{"compound": "gallium aluminum antimonide Ga2AlSb3", "space_group": "Imm2, No. 44", "system": "(100)-oriented surface, 8.7 Å thin film", "method": "TPSS", "electron affinity χ [eV]": 3.92}
{"compound": "zircon (ZrSiO4)", "system": "(110)-oriented surface, 9.4 Å thin film", "method": "WC", "electron affinity χ [eV]": 3.61}
{"compound": "orthorhombic GeS", "space_group": "Pnma", "system": "sheet, 2 layers", "method": "DFT (LDA)", "electron affinity χ [eV]": 3.75, "lab value": "GeS (Pnma): electron affinity 4.11 eV (photoemission ionisation energy minus band gap)"}
{"compound": "indium arsenide InAs", "system": "film with its surfaces parallel to the (110) planes, t ≈ 9 Å, outermost As atoms replaced with N", "method": "PBE+D4", "electron affinity χ [eV]": 4.62}
{"compound": "BaYbPBr", "space_group": "R3m, No. 160", "system": "(11-20)-oriented surface, 6.7 Å thin film", "method": "HSEsol", "remark": "4f levels left out", "electron affinity χ [eV]": 2.24}
{"compound": "w-BN", "system": "(11-20)-oriented surface, 5.1 Å thin film", "method": "DFT-PBE", "electron affinity χ [eV]": 2.63, "lab value": "BN (cubic, F-43m): electron affinity -0.3 eV"}
{"compound": "SbGaSe2Te", "space_group": "R3m, No. 160", "system": "nanosheet, 1 layer thick", "method": "PBEsol+D3(BJ)", "remark": "doubtful", "electron affinity χ [eV]": 4.39}
{"compound": "Ge2Si5C", "space_group": "I-4, No. 82", "system": "(100)-oriented surface, 13.2 Å thin film", "method": "HSE06@PBE", "electron affinity χ [eV]": 4.26}
{"compound": "CuAlI4", "space_group": "C2/m", "system": "sheet, 3 layers", "method": "optB86b-vdW", "electron affinity χ [eV]": 4.43}
{"compound": "Ba2BiTaO6", "space_group": "C2/m", "system": "(010) surface, 9.0 Å film", "method": "AM05", "electron affinity χ [eV]": 3.11}
{"compound": "Ga2AlAsSb2", "space_group": "Imm2, No. 44", "system": "(100)-oriented surface, 4.3 Å thin film", "method": "PBEsol+D3(BJ)", "electron affinity χ [eV]": 4.11}
{"compound": "Li2FCl", "space_group": "P3m1", "system": "(11-20) surface, 10.7 Å film", "method": "DFT-r2SCAN", "electron affinity χ [eV]": 1.31}
{"compound": "TiGeO4", "space_group": "Cmmm", "system": "(010) surface, 6.5 Å film", "method": "DFT-PBE", "electron affinity χ [eV]": 6.04}
{"compound": "magnesium zinc oxide Mg4ZnO5", "space_group": "C2/m, No. 12", "system": "(100)-oriented surface, 12.9 Å thin film", "method": "WC", "electron affinity χ [eV]": 3.80}
{"compound": "gallium nitride GaN", "system": "film with its surfaces parallel to the (110) planes, t ≈ 11 Å, outermost Ga atoms replaced with In", "method": "PBE+D4", "electron affinity χ [eV]": 4.42}
{"compound": "Pb2SnS2Te", "space_group": "P3m1, No. 156", "system": "(11-20)-oriented surface, 8.7 Å thin film", "method": "DFT-PBE", "electron affinity χ [eV]": 3.47}
{"compound": "hafnium zirconium sulfide HfZrS4", "space_group": "P2_1/m, No. 11", "system": "nanosheet, 2 monolayers", "method": "PBE+D3(BJ)", "electron affinity χ [eV]": 5.31}
{"compound": "argutite (GeO2)", "system": "(100)-oriented surface, 8.9 Å thin film", "method": "DFT-PBEsol", "electron affinity χ [eV]": 6.21}
{"compound": "zinc-blende GaBi", "space_group": "F-43m, No. 216", "system": "(110)-oriented surface, 9.0 Å thin film", "method": "DFT-r2SCAN", "electron affinity χ [eV]": 3.92}
{"compound": "orthorhombic SnSe", "space_group": "Pnma, No. 62", "system": "nanosheet, 4 monolayers", "method": "DFT (LDA)", "electron affinity χ [eV]": 4.01, "lab value": "SnSe (orthorhombic (GeS-type, Pnma)): electron affinity 4.03 eV ((100) face, photoemission plus optical absorption)"}
{"compound": "Ga3AlAs4", "space_group": "Cm", "system": "(010) surface, 6.1 Å film", "method": "DFT-PBE", "electron affinity χ [eV]": 4.75}
{"compound": "HgCdSTe", "space_group": "P3m1, No. 156", "system": "(11-20)-oriented surface, 4.4 Å thin film", "method": "DFT-r2SCAN", "electron affinity χ [eV]": 3.68}
{"compound": "Cd2As2O7", "system": "film with its surfaces parallel to the (110) planes, thickness ≈ 11 Å", "method": "PBEsol+D3(BJ)", "electron affinity χ [eV]": 5.26}
{"compound": "Sc2Ge2S5", "space_group": "P-3m1, No. 164", "system": "nanosheet, 2 monolayers", "method": "HSE03", "electron affinity χ [eV]": 4.87}
{"compound": "Pt2SSeTe2", "space_group": "P3m1, No. 156", "system": "nanosheet, 1 layer thick", "method": "PBE+D3(BJ)", "remark": "doubtful", "electron affinity χ [eV]": 4.76}
{"compound": "AuHO2", "space_group": "Pmn2_1, No. 31", "system": "nanosheet, 2 monolayers", "method": "DFT (LDA)", "electron affinity χ [eV]": 5.72}
{"compound": "NaAuSe", "space_group": "P63/mmc", "system": "(11-20) surface, 8.8 Å film", "method": "DFT-HSE06", "electron affinity χ [eV]": 2.85}
{"compound": "hafnium sulfide HfS3", "space_group": "P2_1/m, No. 11", "system": "nanosheet, 2 monolayers", "method": "HSE06@PBE", "electron affinity χ [eV]": 4.44}
{"compound": "alpha-quartz BeF2", "space_group": "P3_121, No. 152", "system": "(0001)-oriented surface, 5.3 Å thin film", "method": "DFT-PBE", "electron affinity χ [eV]": 2.59}
{"compound": "CdI2-type MgI2", "system": "nanosheet, 3 monolayers", "method": "HSE06@PBE", "electron affinity χ [eV]": 2.41}
{"compound": "Ga2AlP3", "space_group": "Imm2", "system": "(100) surface, 11.7 Å film", "method": "DFT (LDA)", "electron affinity χ [eV]": 4.43}
{"compound": "B4 ZnO", "system": "(10-10)-oriented surface, 11.4 Å thin film", "method": "optB88-vdW", "electron affinity χ [eV]": 4.71, "lab value": "electron affinity 4.6 eV ((10-10) face)"}